Simulation summary

As measured, Mg2Sn (Fm-3m) has a shear modulus of 34.2 GPa (single crystal, isotropic average of measured single-crystal elastic constants), a C11 of 82.4 GPa (sound velocities), a C12 of 20.8 GPa (sound velocities) and a C44 of 36.6 GPa (sound velocities). With GGA-PBEsol, we obtain for antifluorite Mg2Sn (Fm-3m) a shear modulus (Hill average) of 29.02 GPa, a Young's modulus (Hill average) of 71.47 GPa, an elastic constant C11 of 80.79 GPa, an elastic constant C12 of 26.09 GPa, an elastic constant C44 of 30.19 GPa and a highest zone-centre vibration of the computed cell of 286.1 cm⁻¹. With PET-MAD-S 1.6 (machine-learned potential), we obtain for Ag2PbSnCl6 (R3) a shear modulus (Hill average) of 2.74 GPa, a Young's modulus (Hill average) of 7.88 GPa, an elastic constant C11 of 29.52 GPa, an elastic constant C12 of 25.97 GPa, an elastic constant C13 of 17.95 GPa and an elastic constant C33 of 19.27 GPa.